Calculated properties

| Formula | Symmetry | System | lab value | Theory | Average volume per atom [A^3/atom] |
|---|---|---|---|---|---|
| BaPbSn2O6 | I4mm | - | - | revTPSS | 14 |
| AlBAs2 | R3m | - | - | DFT (r2SCAN) | 18 |
| TaNb2C3 | P-3m1 | -0.8% biaxial strain in the (0001) plane | - | MACE-MPA-0 (machine-learned potential) | 11 |
| tetragonal germanium(IV) oxide | - | - | volume 9.26 Å³/atom (diffraction) | LAK | 10 |
| Ge3Si5 | Amm2 | (100) plane strained biaxially by +1% | - | DFT (PBE) | 22 |
| Co3Cu3Sn2 | Pmm2 | +2.4% [100] uniaxial strain | - | DFT (PBEsol) | 13 |
| Ta2Mo2S7Se | P3m1 | - | - | PBE+D3(BJ) | 18 |
| KNbO3 | P4mm | -2.25% uniaxial strain along [110] | unstrained KNbO3 (P4mm): volume 12.98 Å³/atom (diffraction) | DFT (PBEsol) | 13 |